First-principles data

Co5Al4 in I4/mmm, -1.5% biaxial strain in the (001) plane
functional: DFT-LDA
total magnetic moment per atom: 0.20 μB per atom

O3 Si1 Zn1 in R32
functional: DFT (PBEsol)
remark: doubtful
hole effective mass mh* harmonically averaged over directions: 1.279 mₑ

ordered TaW0.5Mo0.5Se4 in P-6m2
functional: HSE06+D3(BJ)
calculated band gap Eg: 0.00 eV

Te1 Zn1 in Pnma, under 0.5 GPa
functional: PBE0
calculated band gap Eg: 2.72 eV
experiment: Te1 Zn1 (cubic, F-43m) at ambient pressure: band gap = 2.2 eV (298 K)

ordered RbTe0.75Se0.25 in Pm
functional: HSE06 hybrid DFT
smallest first-neighbour distance of rubidium: 3.500 Å
longest Rb–neighbour distance in the first coordination sphere: 4.257 Å

ordered In0.4Al0.6N in C2/m, +2% isotropic strain within the (001) plane
functional: DFT (PBEsol)
hole effective mass mh* harmonically averaged over directions: 0.587 mₑ
strain energy Es: 9.357 meV/atom
mean in-plane stress σ∥ (positive = tensile): 7.286 GPa

Cd6 La1 Sc1 in P4/mmm
functional: WC
density of states N(E) averaged over approximately EF ± 0.2 eV: 0.363 states/eV per atom

Mg1 S4 Te2 Zn5 in R3
functional: DFT (PBEsol)
median ħω of optical transitions: 5.337 eV

C1 Ge6 Si3 in R3m, +1.2% isotropic strain within the (0001) plane
functional: DFT (PBEsol)
cell volume per atom: 20.1 Å3/atom

Al1 Co1 Pt1 in C2/m
functional: r2SCAN meta-GGA
remark: doubtful
K0: 179 GPa

Cu2ZnGeS3Te in Aem2
functional: PET-OMat-S (machine-learned potential)
K0: 64 GPa

LiCdBN2 in I-4m2
functional: r2SCAN meta-GGA
hole effective mass mh* harmonically averaged over directions: 0.906 mₑ
shear modulus (VRH average): 18.99 GPa
aggregate Young's modulus Y (VRH): 52.90 GPa
elastic stiffness c11: 106.3 GPa
elastic stiffness c12: 57.00 GPa

SbGaCl6 in R-3
functional: DFT (PBEsol)
calculated band gap Eg: 1.96 eV

ordered SrSi0.5Ge0.5H6 in R-3m, +2.4% biaxial (0001) strain at constant perpendicular cell length
functional: DFT (PBEsol)
electron effective mass m*: 0.30 mₑ

Ge1 Ta1 W2 in Ama2
functional: AM05
density of states N(E) averaged over approximately EF ± 0.2 eV: 0.420 states/eV per atom

ordered WS0.5SeTe0.5 in P3m1, +1.6% isotropic strain within the (0001) plane
functional: SevenNet-0+D3(BJ) (machine-learned potential)
cell volume per atom: 20.9 Å3/atom

Co2 Ge3 Zr1 in I4/mmm
functional: OFR2
density of states N(E) averaged over approximately EF ± 0.4 eV: 0.616 states/eV per atom

Cd1 O5 Rh1 Sr2 in Immm, -1.5% isotropic strain within the (001) plane
functional: r2SCAN meta-GGA
density of states N(E) averaged over approximately EF ± 0.2 eV: 0.223 states/eV per atom
strain energy Es: 5.568 meV/atom
mean in-plane stress σ∥ (positive = tensile): -4.166 GPa

t-HfO2
functional: r2SCAN meta-GGA
remark: doubtful
hole effective mass mh* harmonically averaged over directions: 1.267 mₑ

In1 Pd1 in C2/m
functional: SCAN+rVV10
heat of formation: -0.56 eV/atom
experiment: In1 Pd1 (Pm-3m): formation enthalpy = -122.8 kJ/mol, or -0.6364 eV/atom (powder, 320 K, liquid-tin solution calorimetry)

As2 Ba5 O1 Te1 in P4/mmm
functional: r2SCAN meta-GGA
θD from the mean sound velocity: 207.1 K

MnAl12 in Im-3
functional: r2SCAN meta-GGA
a: 7.406 Å
density ρ: 3.096 g/cc
avg. NN distance rNN: 2.641 Å
smallest first-neighbour distance of aluminum: 2.641 Å
longest Al–neighbour distance in the first coordination sphere: 2.894 Å
experiment: a = 7.5 Å (1/0 cubic approximant)

Al1 O2 S1 Y1 in P4mm
functional: LAK
absorption edge at α = 10 μm⁻¹: 5.194 eV
R at 589 nm: 12.72 %
589 nm refractive index: 2.109
extinction coefficient at 589 nm: 0.000
193 nm refractive index: 2.851
extinction coefficient at 193 nm: 0.856

TiW2Mn in P4/nmm, +2.4% biaxial strain in the (001) plane
functional: r2SCAN meta-GGA
perpendicular strain ε⊥ along the (001) normal: -1.764 %

Pb2Sn3O8 in C2/m
functional: r2SCAN-L
heat of formation: -1.64 eV/atom

Be4FeGe in F-43m
functional: RPA@r2SCAN
heat of formation: -0.06 eV/atom

Co2 Cu3 Pt2 in I4mm
functional: EAM (force field)
wavenumber of the lowest-lying optical phonon at the Brillouin zone centre (negative if imaginary): 61.00 1/cm

Ba1 Hf1 Na1 Nb1 O6 in F-43m
functional: r2SCAN meta-GGA
cell volume per atom: 13.4 Å3/atom

Nb1 S8 W2 in P-3m1
functional: HSE06+D3(BJ)
calculated band gap Eg: 0.00 eV

Cu2 Pd1 Sn4 in C2/m
functional: HISS
cell volume per atom: 19.9 Å3/atom

Mn1 Pb1 Sc1 in P4/nmm
functional: DFT (PBEsol)
K0: 85 GPa

Ag2 S3 Ti1 in Cc
functional: PET-OMat-S (machine-learned potential)
shear modulus (VRH average): 10.74 GPa
aggregate Young's modulus Y (VRH): 30.16 GPa
VRH Poisson's ratio: 0.404
longitudinal sound velocity vl (polycrystalline): 3.921 km/s
polycrystalline transverse sound velocity: 1.576 km/s
θD from the mean sound velocity: 186.8 K